First-principles data

Compound  Symmetry  System  Theory  Remark  Result  observed
chalcopyrite AgGaSe₂  -  uniaxial strain ∥ [110]: +2.4%, transverse dimensions constant  DFT-HSE06  -  calculated smallest direct gap 1.341 eV; energy relative to the unstrained cell 3.808 meV/atom; uniaxial stress, positive in tension 1.980 GPa  unstrained AgGaSe2 (I-42d): band gap = 1.8 eV
HfRhBi  F-43m  -  GW (G₀W₀@r²SCAN)  -  calculated smallest direct gap 0.543 eV  -
Hg3SeTe2  I-4m2  -2.25% uniaxial strain along [100], other dimensions held  Stillinger-Weber (force field)  -  lowest optical phonon at the zone centre (negative if imaginary) 44.69 cm⁻¹  -
Mg₃SSe₂  No. 156  -  MACE-MPA-0 (machine-learned potential)  -  shear modulus (Hill average) 17.48 GPa; Young's modulus (Hill average) 46.85 GPa; elastic constant C11 73.93 GPa; elastic constant C12 41.55 GPa; elastic constant C13 33.87 GPa; elastic constant C33 73.83 GPa  -
MoZr₃Nb₂N₆  No. 187  -  r²SCAN+SOC  -  calculated band gap 0.00 eV  -
HgCd₄S₂Te₃  No. 160  -  Stillinger-Weber (force field)  -  bulk modulus 48 GPa  -
BaAl3Si  I4mm  -  SCAN  -  energy of formation -0.29 eV/atom  -
Ca₂Hg₂SiGe  No. 187  -  WC  -  calculated band gap 0.00 eV  -
NaH₄WNS₄  No. 82  -  PET-MAD-S 1.6+D3(BJ) (machine-learned potential)  -  lowest optical phonon at the zone centre (negative if imaginary) -35.67 cm⁻¹  -
Ga₂SSe₂  No. 44  biaxially strained by +2% in the (001) plane, cell otherwise fixed  M06  -  calculated smallest direct gap 2.938 eV  -
SrAuZnSi₂  No. 22  -  OFR2  -  volume 18.9 Å³/atom  -
CsRbZn₂Bi₂  No. 99  -  DFT-HSE06  without LO-TO splitting  top optical phonon 154 cm-1  -
VNiGa₂  No. 123  -  PET-OMat-S (machine-learned potential)  -  shear modulus (Hill average) 58.77 GPa; Young's modulus (Hill average) 155.3 GPa; elastic constant C11 232.4 GPa; elastic constant C12 73.42 GPa; elastic constant C13 129.7 GPa; elastic constant C33 175.2 GPa  -
BaPbNb₂O₆  No. 225  at a pressure of 7.5 GPa  SOGGA  -  lowest optical phonon at the zone centre (negative if imaginary) 51.07 cm⁻¹  -
Ba2ScBiO6  R-3  +2% biaxial strain in the (0001) plane, other dimensions held  mBEEF  -  energy relative to the unstrained cell 10.01 meV/atom; mean in-plane stress, positive in tension 5.598 GPa  -
theta-Al₂O₃  No. 12  -  DFT-PBEsol  without LO-TO splitting  top optical phonon 816 cm-1  Al2O3 (corundum, R-3c): highest zone-centre phonon = 751 cm⁻¹ (ceramic, Raman backscattering)
SrCaMo₂O₈  No. 82  -  RPA@r²SCAN  -  energy of formation -2.64 eV/atom  -
Sr₂P₂O₇  No. 12  -  optB88-vdW  -  mean electron mass 0.47 m_e  -
MnCr₇  No. 139  -  DFT-PBEsol  doubtful  energy of formation 0.01 eV/atom  -
LuGeS  P4/nmm  -  rMS-RPBEl  -  volume 19.8 Å³/atom  -
TiIr₂Cu  No. 139  -  TM  -  density of states within about 0.2 eV of the Fermi level 0.865 states/eV per atom; mean Fermi velocity 3.635 10⁵ m/s  -
Mg5CdSe6  P31m  -  DFT-PBEsol  -  mean lattice thermal conductivity at 300 K 6.309 W/(m K); lattice thermal conductivity across the c axis at 300 K 5.904 W/(m K); lattice thermal conductivity along the c axis at 300 K 7.119 W/(m K); mean lattice thermal conductivity at 300 K with a single isotope of each element 6.548 W/(m K)  -
CuSiO₃  No. 51  (001) biaxial strain, ε = -0.5%  r²SCAN+D3(BJ)  not the ground state; without LO-TO splitting  top optical phonon 1093 cm-1  -
Nb₂TaIr  No. 131  -  HSEsol  -  volume 16.6 Å³/atom  -
ordered NaCl₀.₇₅Br₀.₂₅  No. 221  -  DFT-r2SCAN  -  static permittivity 6.0  -
RhCu₂In  No. 123  -  DFT-HSE06  doubtful: it includes the strain energy of another functional's geometry  energy of formation -0.28 eV/atom  -
ZnGa₂GeO₆  No. 164  -  r²SCAN+D3(BJ)  -  energy of formation -1.78 eV/atom  -
KPbIrH₆  No. 216  -  DFT-HSE06  -  energy of formation -0.21 eV/atom  -
A15 V3Ge  Pm-3n  -  HSE12s  -  density of states within about 0.2 eV of the Fermi level 1.018 states/eV per atom  -
CoPd7  I4/mmm  -  DFT-HSE06  -  volume 14.8 Å³/atom  -
ordered ZrTe₁.₇₅Se₀.₂₅  No. 156  -  r²SCAN+rVV10  doubtful: it includes the strain energy of another functional's geometry  energy of mixing from ZrTe2 and ZrSe2 in the P-3m1 structure 4.558 meV/atom  -
CaAg₂Sn  No. 123  -  DFT-r2SCAN  -  density of states within about 0.2 eV of the Fermi level 0.405 states/eV per atom; Drude plasma energy (mean over directions) 7.051 eV; Drude plasma energy (in the basal plane) 5.982 eV; Drude plasma energy (along c) 8.809 eV; resistivity times mean free path, ρλ (mean over directions) 10.49 10⁻¹⁶ Ω m²; resistivity times mean free path, ρλ (in the basal plane) 13.82 10⁻¹⁶ Ω m²  -